Within HSE06, the (001) face of Cr₂TeO₆ [P4₂/mnm] (4.6 Å thick film) is found to have a computed bandgap energy of 2.62 eV.
The (100) face of CuHg₂BS₄ [I4̄] (13.6 Å thick film) was studied in PBEsol, where its EA equals 5.20 eV.
A neutral niobium-on-ruthenium antisite defect in NbMnRuIr [F4̄3m] (32-atom supercell) was studied in r2SCAN, where its density of states within about 0.4 eV of the Fermi energy equals 0.338 states/eV per atom, its spin polarization near the Fermi level equals 43.66 %, its net magnetic moment of the simulation cell (spin only) equals 36.29 μ_B and its maximum spin magnetic moment on a single atom equals 4.021 μ_B.
FePt₃ [I4/mmm] was studied in PBEsol, where its average volume per atom equals 14.3 Å³/atom. In the lab, FePt3 (Pm-3m) shows a volume of 14.42 Å³/atom (diffraction).
The (112̄0) face of SrGaSi [P6̄m2] (4.2 Å thick film) was studied in r2SCAN, where its electron work function equals 3.43 eV.
Within PET-OMAD-S (machine-learned potential), Pd₆BBi₂ [Fm3̄m] is found to have a GH of 20.24 GPa, a Hill Young's modulus EH of 57.84 GPa, an elastic stiffness c11 of 158.9 GPa, an elastic stiffness c12 of 124.3 GPa, an elastic stiffness c44 of 22.48 GPa and a Poisson's ratio (Voigt–Reuss–Hill average) of 0.429.
Within HSE06, Al substituting for Fe in FeSO4 [Pnma] (1 in 8) (remark: doubtful) is found to have a computed largest eigenvalue gap in the neighborhood of the Fermi level of 2.294 eV.
Substitutional silicon on the antimony site (site 2 of 7) in InAl₆Sb₇ [R3m] (3.57% Si-doped) was studied in HSE06, where its computed largest eigenvalue gap in the neighborhood of the Fermi level equals 1.502 eV and its computed energy separation between the highest filled and lowest empty states equals 0.000 eV.
The (010) surface of PtNiCu3 [Imm2] (5.3 Å film) was studied in HSE06, where its total magnetic moment per atom equals 0.19 Bohr magnetons per atom.
Within PBEsol, a neutral copper interstitial defect in CaRuO₄ [I4₁] (24-atom cell, chemical potentials of the pure elements) is found to have an E_f of 0.26 eV.
Within rVV10, TiSnSe₄ [C2/m] is found to have a density of states within about 0.4 eV of the Fermi energy of 0.432 states/eV per atom.
Within r2SCAN+D3(BJ), a 2D sheet of Sb₃Se₄ [R3̄m] (1L) (remark: doubtful) is found to have an electron work function of 4.53 eV.
Substitutional gallium on the silicon site in a sheet of silicon disulfide (SiS₂) (11.1% Ga-doped) was studied in PBEsol, where its electron work function equals 6.21 eV.
The (101) face of LaSc₅Al₄ [P4/mmm] (13.2 Å thick film) was studied in HISS (remark: doubtful: it includes the strain energy of another functional's geometry), where its surface energy per unit area equals 1.43 J m-2.
The (0001) face of Mg₃Zr₂ [R3̄m] (12.9 Å thick film) was studied in r2SCAN, where its density of states within about 0.2 eV of the Fermi energy equals 1.469 states/eV per atom.
Within HSE06, Rb₂MoOBr₅ [I4mm] is found to have a computed largest eigenvalue gap in the neighborhood of the Fermi level of 2.453 eV, a computed energy separation between the highest filled and lowest empty states of 2.453 eV and a maximum spin magnetic moment on a single atom of 0.482 μ_B.
Ta₂NbMo₃ [P4/mmm] was studied in WC, where its density of states within about 0.2 eV of the Fermi energy equals 0.657 states/eV per atom.
A neutral Li interstitial in TaSi3C4 [Amm2] (32-atom cell) was studied in r2SCAN, where its density of states within about 0.4 eV of the Fermi energy equals 0.249 states/eV per atom.
The (110) face of LaNiBi [F4̄3m] (4.7 Å thick film) was studied in HSEsol (remark: doubtful: it includes the strain energy of another functional's geometry), where its surface energy per unit area equals 0.91 J m-2.
Substitutional nickel on the gold site in sodium aurate (NaAuO₂) [Cmcm] (sublattice concentration 1/8) was studied in r2SCAN+rVV10, where its substitutional energy equals -1.71 eV.
Within LDA, the (010) face of ordered NiGe₀.₅Si₀.₅ [Pmc2₁] (11.3 Å thick film) is found to have a density of states within about 0.2 eV of the Fermi energy of 0.487 states/eV per atom.
Substitutional sulfur on the iodine site (site 2 of 3) in ZrI₂Cl [Amm2] (sublattice concentration 1/16) was studied in vdW-DF2 (remark: doubtful), where its computed largest eigenvalue gap in the neighborhood of the Fermi level equals 0.332 eV.
The (112̄0) face of CoCu₅Al [R3m] (3.8 Å thick film) was studied in r2SCAN, where its computed bandgap energy equals 0.00 eV.
W₂CrSe₄Te₂ [P3m1] was studied in HSE06 (remark: not the ground state; doubtful: the cells may be in different spin or electronic states, so their differences needn't come from the stated change), where its computed energy separation between the highest filled and lowest empty states equals 1.170 eV.
Substitutional antimony on the selenium site (site 4 of 6) in a sheet of ordered Hf₀.₈Zr₀.₂S₀.₈Se₁.₂ (8.33% Sb-doped) was studied in HSE06, where its computed largest eigenvalue gap in the neighborhood of the Fermi level equals 0.371 eV and its computed energy separation between the highest filled and lowest empty states equals 0.000 eV.
A neutral tantalum vacancy in Ba₂Ta₂O₇ [C2/m] (33-atom supercell) was studied in vdW-DF, where its net magnetic moment of the simulation cell (spin only) equals 1 μ_B and its maximum spin magnetic moment on a single atom equals 0.404 μ_B.
Within PBEsol, the (100) face of RuPtNi₂ [I4̄m2] (3.6 Å thick film) is found to have a surface energy per unit area of 2.69 J m-2.
Ta substituting for Zr in ZrGeSSe3 [Cmc21] (1 in 6) was studied in rVV10 (remark: doubtful), where its substitutional energy equals 2.31 eV.
Within PBEsol, a (101) surface slab of SrNi₄Sn₂ (≈8-Å-thick layer) is found to have an electron work function of 3.77 eV.
A neutral aluminum-on-silicon antisite defect in CoAlSi [F4̄3m] (24-atom cell, chemical potentials of the pure elements) was studied in SevenNet-l3i5 (machine-learned potential), where its E_f equals 0.22 eV.
Within PBEsol, the (101̄1) face of alpha-boron [R3̄m] (8.0 Å thick film) is found to have a surface energy per unit area of 2.54 J m-2.
Substitutional sulfur on the chlorine site (site 2 of 2) in rubidium chloride (RbCl) [R3m] (7.14% S-doped) was studied in rMGGAC (remark: doubtful: differences from other cells or methods may come from unequal k-meshes, smearings or other settings), where its maximum spin magnetic moment on a single atom equals 0.524 μ_B.